Calculated properties

HfPdZn11 [C2/m] by r²SCAN => ρλ figure of merit along the worst transport axis 18.5 ×10⁻¹⁶ Ω m²
CdZn2Te3 [Cc] by r2SCAN + SOC => hole-band spin splitting 0.00 meV, energy separation of the spin-split conduction bands 0.00 meV
Ce2Te4O11 [C2/c] by r2SCAN+U => C46 -9.2 GPa
RbLiMn2I8 [P-3] by r2SCAN+U+rVV10 => 4p orbital population per Rb atom (occupied states) 6.0, occupied Rb 4p band centre relative to EF -10.38 eV, 3d orbital population per Mn atom (occupied states) 5.3, occupied Mn 3d band centre relative to EF -3.76 eV, 5p orbital population per I atom (occupied states) 5.4, occupied I 5p band centre relative to EF -1.55 eV
C10H14MnO9 [P-1] by r2SCAN+rVV10 => electron effective mass along b 2.9 m₀, effective electron mass at 3° to the a direction 21 m₀
CaNiRuP2 [I-4m2], 99Ru Mössbauer spectroscopy by r²SCAN => chemical isomer shift of Ru relative to ruthenium metal -0.40 mm/s, Ru quadrupole coupling constant -0.18 mm/s, principal component of the electric field gradient at the ruthenium site -2.28 ×10²¹ V/m², η of the EFG at Ru 0.00
WAl2 [Cmcm] by r²SCAN => K0 171 GPa [experiment: WAl2 (P6422): bulk modulus 168 GPa (powder X-ray diffraction in a diamond-anvil cell to 31.5 GPa)]
La2MgAu4Zn3 [P-4m2] by r²SCAN => ρλ figure of merit along the worst transport axis 20.2 ×10⁻¹⁶ Ω m²
Zr5Si2Se2 [Cmce] by r²SCAN => ε2^inter(0.5 eV) 95, ε2^inter(0.75 eV) 49, ε2^inter(1 eV) 35, ε2^inter(1.25 eV) 32, ε2^inter(1.5 eV) 26, ε2^inter(2 eV) 17
MgNiAl4 [Cmcm] by r²SCAN (remark: metallic, and in good metals electrons carry most of the heat) => ratio of bulk to shear moduli (K/G) 1.87, vl 6.95 km s⁻¹, sound velocity vT (shear mode) 3.88 km s⁻¹, average acoustic velocity 4.32 km s⁻¹, Debye temperature θD 508 K, minimum lattice contribution to the thermal conductivity 1.3 W/(m K)
ScTi2Ir3 [P4/mmm] by r²SCAN => formation energy per atom -0.99 eV per atom
CeNpPO [Cmc21] by r2SCAN+rVV10 => magnetic moment per atom 1.43 μB/atom
CaLaRhCu [Amm2] by r²SCAN => volume per atom 23.9 Å³ per atom
Cu3Ag [P4/nmm] by r²SCAN => smallest copper–copper separation d_min 2.48 Å, smallest silver–silver separation d_min 2.72 Å
La2Pd2In [Immm] by r²SCAN => average Bader charge of La 1.38 e, average Bader charge of Pd -1.10 e, average Bader charge of In -0.56 e
C12H12AgK5N2O22S4 [P-1] by r2SCAN+rVV10 => volume per atom 11.5 Å³ per atom